Computed values

AlCuSb4O12 in P2/m
functional: DFT (PBEsol)
remark: doubtful
density of states within about 0.4 eV of the Fermi level: 0.117 states/eV per atom
spin polarisation near the Fermi level: -33.12 %

Mg2HfGeO6 in R3
functional: DFT (PBE)
volume: 10.8 Å³/atom

LuGa3 in Pm-3m
functional: BLYP
lowest optical phonon at the zone centre (negative if imaginary): 78.75 cm⁻¹

InNaO2 in R-3m
functional: HSEsol
calculated smallest direct gap: 2.152 eV
expt.: InNaO2 (rhombohedral delafossite, R-3m): band gap 3.9 eV (powder, diffuse reflectance spectroscopy)

bcc Au
functional: DFT (PBEsol)
density of states at the Fermi level: 0.286 states/eV per atom
mean Fermi velocity: 14.07 10⁵ m/s
elastic constant C11: 168.1 GPa
elastic constant C12: 178.2 GPa
elastic constant C44: 72.51 GPa

Ge2SiN4 in Imma, -2% biaxial strain in the (001) plane
functional: DFT (PBE)
calculated band gap: 2.24 eV

Ni3CoB2 in Fmm2, +1.5% biaxial strain in the (001) plane
functional: DFT (r2SCAN)
density of states within about 0.2 eV of the Fermi level: 0.592 states/eV per atom
spin polarisation near the Fermi level: -18.51 %
largest spin moment on one atom: 1.414 μB

orthorhombic GeS in Pnma, +2% uniaxial strain along [001]
functional: rev-vdW-DF2
longest distance from Ge to its first shell of neighbours: 2.466 Å
mean transverse strain: -0.501 %

NiAsS in Immm
functional: DFT (PBE)
remark: doubtful: it includes the strain energy of another functional's geometry
formation energy: -0.04 eV/atom

ZnMgCl4 in I4_1/amd
functional: DFT (PBE)
mean electron effective mass: 0.30 m_e

zinc-blende SiGe in F-43m
functional: GFN1-xTB (tight binding)
volume: 23.1 Å³/atom

Zr4GeAlC2 in P-6m2
functional: LAK
remark: doubtful: it includes the strain energy of another functional's geometry
formation energy: -0.78 eV/atom

CdZnTe2 in P3m1, at 6 GPa
functional: DFT (PBEsol)
calculated band gap: 1.02 eV

fluorite-type CoSi2 in Fm-3m
functional: GFN1-xTB (tight binding)
lowest optical phonon at the zone centre (negative if imaginary): 307.9 cm⁻¹

K2NaAlAs2 in Ibam
functional: DFT (PBE)
density: 2.753 g/cm³
mean distance to the nearest neighbour: 2.891 Å
lattice constant a: 6.808 Å
lattice constant b: 15.11 Å
lattice constant c: 6.522 Å
mean distance from the Al site to its 4 nearest neighbours: 2.558 Å
expt.: density 2.85 g/cm³ (orthorhombic, X-ray density)

HfS in Fm-3m
functional: DFT (PBE)
bulk modulus: 149 GPa

ZrSiN2O in Cc
functional: DFT (PBEsol)
shear modulus (Hill average): 47.61 GPa
Young's modulus (Hill average): 127.2 GPa
Poisson's ratio (Hill average): 0.336
longitudinal speed of sound in a polycrystal: 7.385 km/s
transverse speed of sound in a polycrystal: 3.667 km/s

Nb2HfCN2 in P3m1
functional: DFT (PBE)
density of states within about 0.2 eV of the Fermi level: 0.408 states/eV per atom

GaAl4YN6 in P3m1
functional: PET-OMAD-S (machine-learned potential)
formation energy: -1.24 eV/atom

CGeSi6 in P3m1
functional: DFT (PBE)
formation energy: 0.26 eV/atom

PbSi2C3 in P3m1
functional: PET-OMAD-S+D3(BJ) (machine-learned potential)
volume: 12.5 Å³/atom

monoclinic NbAlO4
functional: DFT (PBEsol)
volume: 11.7 Å³/atom

La2Cl3Br3 in Pm
functional: GW (G₀W₀@PBE)
remark: doubtful
calculated smallest direct gap: 7.765 eV

VHfTi2Si8 in C222
functional: DFT (PBE)
formation energy: -0.50 eV/atom

zinc-blende AlP, +1.2% uniaxial strain along [110]
functional: PET-OMat-S+D3(BJ) (machine-learned potential)
volume: 20.4 Å³/atom

CdTe, -1.2% biaxial strain in the (001) plane
functional: DFT (PBE)
volume: 35.9 Å³/atom
expt.: unstrained CdTe (F-43m): volume 34.01 Å³/atom (diffraction)

VMnCoS4 in Imma
functional: MACE-MPA-0 (machine-learned potential)
formation energy: -0.56 eV/atom

fcc Mo
functional: DFT (PBEsol)
remark: doubtful: the cell is unstable against strain in DFT
elastic constant C11: 128.3 GPa
elastic constant C12: 317.8 GPa
elastic constant C44: 0.34 GPa

HfSi3C2Ge2 in Amm2
functional: DFT (PBEsol)
volume: 16.1 Å³/atom

otavite (CdCO3) in R-3c, +3% biaxial strain in the (0001) plane
functional: RPBE
hole mass (harmonic mean over directions): 2.041 m_e
energy relative to the unstrained cell: 9.677 meV/atom
mean in-plane stress, positive in tension: 4.035 GPa

AlGa6Ag3Gd in R-3c
functional: PBE+U
net magnetic moment: 0.00 μB/atom

2H-InCuO2
functional: DFT (PBE)
volume: 14.2 Å³/atom
expt.: InCuO2 (R-3m): volume 13.60 Å³/atom (diffraction)